With r2SCAN, we obtain for orthorhombic Ca₃Pd₃Pt intermetallic [Cmcm] a states at the Fermi level per eV per atom of its element (Ca 3d) of 0.23, a states at the Fermi level per eV per atom of its element (Pd 4d) of 0.24 and a states at the Fermi level per eV per atom of its element (Pt 5d) of 0.39.
Calculations on monoclinic MgCo₂Mn₄O₁₂ (magnesium cobalt manganese oxide) [C2] with r2SCAN+U+rVV10 yield a magnetisation of 0.72 T.
Calculations on MgPtZn [P-6m2] with r2SCAN yield a states at the Fermi level of 0.27 per eV per atom.
With r2SCAN, we obtain for monoclinic YMgB₅O₁₀ [P2₁/c] a field gradient Vzz (Y) of -11.5 ×10²¹ V/m², a field gradient's asymmetry (Y) of 0.51, a field gradient Vzz (Mg) of 1.64 ×10²¹ V/m², a field gradient's asymmetry (Mg) of 0.37, a quadrupole coupling size (Mg) of 7.91 MHz and a highest NQR line (Mg) of 2.32 MHz.
Calculations on Sr5CaZn4 [P4/mmm] with r2SCAN yield a reflectance (450 nm) of 60 %, a reflectance (550 nm) of 59 %, a reflectance (633 nm) of 65 % and a reflectance (650 nm) of 65 %.
With r2SCAN, we obtain for tetragonal Ba₂AgAu₃Zn₄ intermetallic [P-4m2] a nearest neighbours (Au–Zn) of 2.65 Å, a nearest neighbours (Ag–Zn) of 2.66 Å and a nearest neighbours (Ba–Ag) of 3.46 Å.
Calculations on rhombohedral Rb₆Au₃O (rubidium gold oxide) [R-3] with r2SCAN yield a calculated band gap with spin-orbit coupling of 0.00 eV.
Calculations on trigonal WMo₃Se₄S₄ [P3m1] with r2SCAN+rVV10 yield a calculated least direct gap of 0.66 eV and a calculated band gap with spin-orbit coupling of 0.44 eV.
Calculations on cubic AgMn₄S₈ (silver manganese sulfide) [F-43m] with r2SCAN yield a reflectance (450 nm) of 37 %, a reflectance (550 nm) of 34 %, a reflectance (633 nm) of 37 % and a reflectance (650 nm) of 38 %.
Calculations on Ta3VMo2 [P4/mmm] with r2SCAN yield a sizes of spin moments (with spin-orbit coupling, V) of 1.56 μB.
Calculations on orthorhombic MgF₂ (magnesium fluoride) [Imma] with r2SCAN yield a volume of 18.0 Å³/atom. Experimentally, MgF2 (P42/mnm) has a volume of 10.87 Å³/atom (diffraction).
Calculations on tetragonal Ca₁₀Si₆F [I-42m] with r2SCAN yield a magnetisation of 0.026 T and a spin polarisation at Fermi level of -72 %.